Simulation summary

| Compound | Space group | Case | Theory | Result | lab value |
|---|---|---|---|---|---|
| CrB-type yttrium monosilicide | Cmcm | compare: elements | RPBE | GGA-RPBE atomic volume 22.17 Å³/atom; formation energy computed using the RPBE functional -0.830 eV per atom | formation enthalpy -135 kJ/mol (298 K) |
| Pb2MoO5 | C2/m | compare: mixture | RPBE | GGA-RPBE atomic volume 20.07 Å³/atom; formation energy computed using the RPBE functional -1.603 eV per atom | volume 17.19 Å³/atom (293 K, diffraction), formation enthalpy -1274 kJ/mol (298.15 K, solution calorimetry) |
| Hf3GeO8 | Pca21 | compare: mixture | RPBE | GGA-RPBE atomic volume 11.95 Å³/atom; formation energy computed using the RPBE functional -2.777 eV per atom | - |
| ordered Ge0.5Si0.5O2 | R3 | compare: mixture | RPBE | GGA-RPBE atomic volume 20.14 Å³/atom; formation energy computed using the RPBE functional -2.052 eV per atom | - |
| Lu3Pt5Al6 | Immm | compare: mixture | RPBE | GGA-RPBE atomic volume 17.89 Å³/atom; formation energy computed using the RPBE functional -1.082 eV per atom | - |
| BaMo3O3N2 | P-4m2 | compare: mixture | RPBE | GGA-RPBE atomic volume 12.87 Å³/atom; formation energy computed using the RPBE functional -1.303 eV per atom; maximum atomic moment m_max at the RPBE level 0.41 μB | - |
| Sr2Ac6O11 | R-3m | compare: mixture | RPBE | GGA-RPBE atomic volume 19.19 Å³/atom; formation energy computed using the RPBE functional -2.982 eV per atom | - |
| Na3ThCl7 | P63mc | compare: mixture | RPBE | GGA-RPBE atomic volume 29.65 Å³/atom; formation energy computed using the RPBE functional -1.926 eV per atom | - |